First-principles data

crystal & symmetry & functional & volume per atom [A^3/atom] & expt. \\
\hline
Cr23C6-type B₆Fe₂₃ & Fm3̄m & DFT-r2SCAN & 10.5 & volume 10.74 Å³/atom (diffraction) \\
F₅LiSi & C2/c & r2SCAN+rVV10 & 12.0 & - \\